Formula & Symmetry & Functional & Magnetic moment per atom [μ_B/atom] & expt. \\
\hline
B2 Ru1 V2 & No. 128 & DFT (PBE) & 0.0 & - \\
Co3 Cu2 Pt3 & No. 160 & DFT (PBEsol) & 0.8 & - \\
Mg1 Mn1 O2 & No. 12 & DFT (PBE) & 0.0 & - \\
Fe1 Ni1 & No. 166 & DFT (PBE) & 1.5 & Fe1 Ni1 (alloy, Fm-3m): saturation moment per atom 1.64 μB (magnetic induction) \\